Simulation summary

Formula, Symmetry, Method, net magnetization [Bohr magnetons per atom], lab value
NaCoO2, P63mc, r2SCAN+U, 0.00, -
PbBi(OH)Te2·2H2O, Cm, optB86b-vdW, 0.00, -
Hf4SiB7, P-6m2, r2SCAN, 0.00, -
Y7Ac8ScO24, P-1, r2SCAN, 0.00, -
CsNaY2In(O2)F9, Amm2, r2SCAN+rVV10, 0.00, -
NaLaPt2O6, R3, r2SCAN, 0.00, -
Sr2CuBi, Fm-3m, r2SCAN+rVV10, 0.00, -
Ba2WO4(O2), P21/c, r2SCAN+rVV10, 0.00, -
Ba3Al3Ge2Si, P-62m, r2SCAN+rVV10, 0.00, -
ZrTaCN, P4/nmm, r2SCAN, 0.00, -
Ba2PtO3, Immm, r2SCAN, 0.00, -
PtSi2, Cmce, rev-vdW-DF2, 0.00, -
AgGa3, R-3m, r2SCAN, 0.00, -
Li3Nb7O19, P63, HSE06, 0.00, -
La2Ni2I, C2/m, r2SCAN, 0.00, -
WBSe3, P-3m1, r2SCAN+rVV10, 0.00, -
cubic Laves phase PuCo2, -, r2SCAN, 1.00, -
MnCoRhGa, F-43m, r2SCAN, 0.00, "MnCoRhGa (alloy, Fm-3m): saturation moment per atom 0.8475 μB (5 K, SQUID magnetometry)"
Ba6Hf5TiO18, Cmmm, r2SCAN, 0.00, -
YAcSb2Te2, P4mm, r2SCAN+rVV10, 0.00, -
Zr2VCo2, Immm, revTPSS, 0.00, -
ZrTeS, P21/m, r2SCAN+rVV10, 0.00, -
YHg2, P6/mmm, r2SCAN, 0.08, -
Ba2ZrO3(TeO3), Cm, r2SCAN, 0.00, -